DFT results

Na2RuClBr5 (I4mm) by PBEsol => average volume per atom 28.4 Å^3/atom
Hf4N2AsSb (P-6m2, hexagonal) by r2SCAN => average volume per atom 16.0 Å^3/atom
RbScTe2 (P63/mmc, hexagonal) by LDA => average volume per atom 31.4 Å^3/atom
CdNbAu2 (P4/mmm, tetragonal) by r2SCAN => average volume per atom 18.1 Å^3/atom
InAl4AsPSb3 (Cm, monoclinic) by PBEsol => average volume per atom 26.7 Å^3/atom
KTaAs2 (I-42d, tetragonal) by vdW-DF2 => average volume per atom 35.7 Å^3/atom
Zn5S3SeTe (R3m, rhombohedral) by r2SCAN+D3(BJ)-ATM => average volume per atom 21.6 Å^3/atom
HfW2C2 (Immm, orthorhombic) by PBEsol => average volume per atom 12.6 Å^3/atom
LiBiW2O8 (I-4, tetragonal) by PBEsol => average volume per atom 12.7 Å^3/atom
ZnP2 (Pna21) by r2SCAN => average volume per atom 19.7 Å^3/atom [experiment: ZnP2 (P41212): volume 19.99 Å³/atom (diffraction)]
K2MgSiTe4 (I-4) by HSE06 => average volume per atom 37.2 Å^3/atom
Hf2Pt2AlSb (I-42d, tetragonal) by revPBE0 => average volume per atom 20.6 Å^3/atom
SrB2PtO6 (R-3, rhombohedral) by PET-MAD-S 1.6 (machine-learned potential) => average volume per atom 11.6 Å^3/atom
Ir4Cd4AlB (C2/m, monoclinic) by BEEF-vdW => average volume per atom 17.3 Å^3/atom
wurtzite BP, +2.25% biaxial strain in the (11-20) plane by PET-OMAD-S (machine-learned potential) => average volume per atom 12.0 Å^3/atom [experiment: unstrained BP (F-43m): volume 11.77 Å³/atom (diffraction)]
NaLi3Te2 (P-4m2, tetragonal) by PBEsol => average volume per atom 24.9 Å^3/atom